K14Fe4O13 (P21/c): calculated and measured properties

Volume: experiment: 18.75 Å³/atom (diffraction) | calculated: r²SCAN+U 18.57 Å³/atom